First-principles data

MgO₇P₂V [P-1, No. 2]
functional: r2SCAN+U
field gradient Vzz (Mg): 1.24 ×10²¹ V/m²
field gradient's asymmetry (Mg): 0.39
quadrupole coupling size (Mg): 5.96 MHz
highest NQR line (Mg): 1.74 MHz
field gradient Vzz (V): 2.94 ×10²¹ V/m²
field gradient's asymmetry (V): 0.25

Rb7NbAs4 [Pmn21]
functional: HSE06
theoretical band gap: 1.59 eV
experiment: band gap 1.8 eV

titanium(IV) sulfide (TiS₂) [R-3m, No. 166]
functional: r2SCAN+rVV10 shifted to the HSE06 gap
refractive index at 589 nm (across c): 4.52
refractive index at 589 nm (along c): 3.62
experiment: TiS2 (P-3m1): refractive index 3.79 (at 589 nm, only one index listed)

MnInO3 [P63/mmc]
functional: r2SCAN+U
net moment: 0.00 μB per atom

Sr2CoGaO5 [Cmc21]
functional: r2SCAN+U
volume: 13.0 Å³ per atom

Nb-Pd-Pt compound NbPd₆Pt₂ [C2/m, No. 12]
functional: r2SCAN
elastic constant (C44): 103 GPa
elastic constant (C55): 98.0 GPa
elastic constant (C66): 108 GPa
elastic constant (C15): -2.9 GPa
elastic constant (C25): 0.0 GPa
elastic constant (C35): -0.9 GPa

Rh-In-Sn compound Rh₅In₄Sn [P4/mmm, No. 123]
functional: r2SCAN
energy of formation: -0.48 eV per atom

cesium yttrium indium selenide (CsYInSe₃) [P2₁/m, No. 11]
functional: r2SCAN+rVV10
states at the Fermi level: 0.18 per eV per atom